## orthorhombic PdS2, sheet, 1 layer
r2SCAN+rVV10 results
cleavage energy E_cl: 0.43 J/m^2

## SrLa2Ag intermetallic in P4mm, (110)-oriented surface, 5.3 Å film
HSE06 results
remark: doubtful: it includes the strain energy of another functional's geometry
E_surf: 0.54 J/m^2

## Al5PSb4 in Imm2, neutral vacancy on the Al sublattice (V(Al)) (next to 2 P and 2 Sb), 70-atom cell
PBEsol results
theoretical largest gap near E_F: 0.627 eV
theoretical electronic gap between occupied and empty levels: 0.000 eV

## CuAlS2 in P-4m2, Co substituting for Cu, 1 in 16
Hartree-Fock results
total spin magnetic moment of the cell: 2 Bohr magnetons
largest atomic spin magnetic moment: 1.953 Bohr magnetons

## barium gallium silicide Ba2Ga3Si in P-6m2, (11-20)-oriented surface, 6.5 Å film
HSE06 results
work function Φ: 3.09 eV

## CrCo3Te4Br4 in P1
r2SCAN+rVV10 results
remark: doubtful
largest atomic spin magnetic moment: 3.271 Bohr magnetons

## calcium scandium platinum phosphide Ca2ScPt7P3 in I-4m2, neutral Sc self-interstitial (Sc(i)), 26-atom cell
r2SCAN results
density of electronic states g(E) within roughly 0.4 eV on either side of the Fermi level: 0.320 states/eV per atom

## B20 NiSi, Be-on-Si substitution (Be(Si)), 6.25% Be
vdW-DF3-opt2 results
density of electronic states g(E) within roughly 0.4 eV on either side of the Fermi level: 0.316 states/eV per atom

## indium bismuth telluride In3BiTe4 in I4/mmm, (100)-oriented surface, 12.5 Å film
r2SCAN results
remark: doubtful
density of electronic states g(E) within roughly 0.2 eV on either side of the Fermi level: 0.440 states/eV per atom

## Au2Ag8Zn intermetallic, (001) film, about 12 Å thick (on the ordered crystal's own axes)
HSE06 results
theoretical energy band gap: 0.00 eV

## Cd5Se4Te in I-4
r2SCAN results
ΔH_f: -0.72 eV per atom

## PdNi4 intermetallic, (110) film, about 8 Å thick ({210} on the underlying cubic axes), with Pt for the outermost Ni
HSE06 results
work function Φ: 4.82 eV

## HfTiSnS6, neutral Ti-on-Hf antisite in a sheet, 36-atom cell
SG4 results
remark: doubtful
ionization energy: 6.26 eV

## Pt4S2Se3Te3 in Cm, sheet, 1 layer
LDA results
remark: doubtful
electron affinity χ: 4.33 eV

## strontium cobalt zinc phosphide SrCoZnP in P4/nmm, (101)-oriented surface, 10.6 Å film
MACE-MPA-0 (machine-learned potential) results
E_surf: 0.70 J/m^2

## sodium manganese tin selenide Na2MnSnSe4 in I-4, neutral vacancy on the Na sublattice (V(Na)) (site 2 of 2), 32-atom cell, from the pure elements
MACE-MPA-0 (machine-learned potential) results
energy of formation: 2.12 eV

## Sr2CuO2Br in R-3m, (11-20)-oriented surface, 8.0 Å film
HSEsol results
theoretical energy band gap: 3.04 eV

## Pb3Sn2S2Te3 in Cm, (010)-oriented surface, 4.4 Å film
HISS+SOC results
ionization energy: 5.11 eV

## InPbClI2 in Cmcm, sheet, 3 layers
N12-SX results
theoretical energy band gap: 2.86 eV

## scandium zinc oxide Sc3ZnO in P63/m
LDA results
density of electronic states g(E) within roughly 0.4 eV on either side of the Fermi level: 0.857 states/eV per atom

## TiMoSSe3 in P-6m2
GFN1-xTB (tight binding) results
remark: doubtful: it relaxed to a cell whose proportions differ from the given one's by over 8%
density of electronic states g(E) within roughly 0.4 eV on either side of the Fermi level: 0.679 states/eV per atom

## lithium iron aluminum oxide LiFeAl2O6 in C2/m, Co-on-Fe substitution (Co(Fe)), 1 in 5
N12 results
remark: not the ground state; doubtful: it includes the strain energy of another functional's geometry
substitution energy E_sub: 1.35 eV

## vanadium selenide VSe in Pnma
PBEsol results
volume per atom: 15.2 Å³ per atom
experimental value: VSe (P63/mmc): volume 16.59 Å³/atom (diffraction)

## barium niobium oxide BaNbO3 in P63/mmc, vanadium-on-Nb substitution, 1 in 8
M08-SO results
remark: doubtful: the moment doesn't fit the electron count, so bands are partly filled on this k-mesh
theoretical largest gap near E_F: 1.719 eV
theoretical electronic gap between occupied and empty levels: 0.000 eV
total spin magnetic moment of the cell: 2.5 Bohr magnetons
largest atomic spin magnetic moment: 2.472 Bohr magnetons